{"formula": "Pb3O4", "sg": "Pbam", "experimental value": "Pb3O4 (red lead, P42/mbc): band gap = 2.14 eV", "xc": "BEEF-vdW", "theoretical E_gap [eV]": 1.28}
{"formula": "Zn4HfSc3", "sg": "P4/mmm, No. 123", "xc": "PBEsol", "elastic stiffness constant C33 [GPa]": 125.2, "elastic stiffness constant C44 [GPa]": 77.64, "isotropic Poisson ratio (VRH)": 0.281, "polycrystalline longitudinal elastic wave velocity vl [km/s]": 4.828, "aggregate shear-wave velocity VS [km/s]": 2.667, "ΘD (elastic) [K]": 338.9}
{"formula": "Mg4PdAg2", "sg": "R-3m", "xc": "BEEF-vdW", "E_form [eV per atom]": -0.29}
{"formula": "Pt4Ru4Mo4W3Ta", "sg": "Immm, No. 71", "case": "-4.5% biaxial strain in the (001) plane", "xc": "r2SCAN", "cell length a [Å]": 7.472, "b-axis lattice constant [Å]": 7.477, "c-axis lattice parameter [Å]": 8.168, "density [g cm⁻³]": 16.75, "mean NN distance [Å]": 2.630, "shortest W–X distance (X in the first shell) [Å]": 2.612}
{"formula": "Bi2SiN2O2", "sg": "P-3m1, No. 164", "xc": "vdW-DF-C09", "E_form [eV per atom]": -0.45}
{"formula": "ScAsO4", "sg": "P21/c", "xc": "TASK", "electron band mass [mₑ]": 0.59}
{"formula": "Na2CuBi3ZrS8", "sg": "C2/m", "xc": "HSE06", "E_form [eV per atom]": -0.80}
{"formula": "ordered Sn1.5Si1.5N4", "sg": "C2, No. 5", "xc": "revPBE0", "theoretical Eg^dir [eV]": 3.686}
{"formula": "Ba2Pd4AuP3", "sg": "P-4m2", "xc": "SevenNet-l3i5 (machine-learned potential)", "E_form [eV per atom]": -0.66}
{"formula": "PtSnTiS6", "sg": "P3m1, No. 156", "xc": "r2SCAN+rVV10", "electron band mass [mₑ]": 0.94}
{"formula": "AgCN", "sg": "R3m, No. 160", "case": "+0.5% biaxial strain in the (11-20) plane", "xc": "GW (G0W0@PBEsol)", "theoretical Eg^dir [eV]": 6.021}
{"formula": "ordered Cu2Zn0.5Hg0.5SnSe3Te", "sg": "Cm, No. 8", "case": "+3% uniaxial strain along [010]", "xc": "PBEsol", "E_strain [meV/atom]": 3.745, "longitudinal stress in uniaxial tension (+) or compression (−) [GPa]": 1.663}
{"formula": "CoNi2Ge", "sg": "P4/mmm", "xc": "r2SCAN+rVV10", "net magnetic moment μ [Bohr magnetons per atom]": 0.48}
{"formula": "Sn2NbSe6", "sg": "C2/m, No. 12", "case": "at 2 GPa", "xc": "r2SCAN+D3(BJ)", "near-Fermi-level density of states (DOS, window half-width ≈ 0.2 eV) [states/eV per atom]": 0.202}
{"formula": "WNa4O5", "sg": "I4, No. 79", "xc": "HSE06+BSE", "binding energy Eb of the lowest-energy direct exciton [eV]": 2.132, "energy of the lowest optically active exciton [eV]": 3.729, "n(589 nm) with excitonic effects": 1.887}
{"formula": "AuGdOS", "sg": "Cmme, No. 67", "xc": "mBEEF", "remark": "doubtful: it includes the strain energy of another functional's geometry", "E_form [eV per atom]": -2.07}
{"formula": "Rb2MgH4", "sg": "I4/mmm", "xc": "LDA (VWN)", "theoretical E_gap [eV]": 2.97}
{"formula": "As2STe2", "sg": "R-3m, No. 166", "xc": "rev-vdW-DF2", "E_form [eV per atom]": -0.10}
{"formula": "NiCo2SrF8", "sg": "P2/m, No. 10", "xc": "MACE-MPA-0 (machine-learned potential)", "remark": "not the ground state; doubtful", "Hill shear modulus [GPa]": 31.74, "polycrystalline Young's modulus (Hill) [GPa]": 84.13, "isotropic Poisson ratio (VRH)": 0.325, "polycrystalline longitudinal elastic wave velocity vl [km/s]": 5.438, "aggregate shear-wave velocity VS [km/s]": 2.766, "ΘD (elastic) [K]": 384.0}
{"formula": "Co2Fe2Mn3", "sg": "R3m, No. 160", "case": "+1% biaxial strain in the (0001) plane, other dimensions held", "xc": "HSE06", "theoretical E_gap [eV]": 0.00}
{"formula": "trigonal Ge2Bi2Te5", "case": "-1.6% biaxial strain in the (0001) plane", "xc": "r2SCAN", "electron band mass [mₑ]": 0.17}
{"formula": "Co2N", "sg": "P42/mnm, No. 136", "experimental value": "Co2N (Pnnm): volume = 9.52 Å³/atom (diffraction)", "xc": "LDA", "volume per atom [A^3/atom]": 8.7}
{"formula": "TeSe3O8", "sg": "Pm, No. 6", "case": "-1% uniaxial strain along [010]", "xc": "PET-OMAD-S+D3(BJ) (machine-learned potential)", "volume per atom [A^3/atom]": 13.7}
{"formula": "V6CO2", "sg": "P-31m, No. 162", "xc": "r2SCAN", "E_form [eV per atom]": -1.14}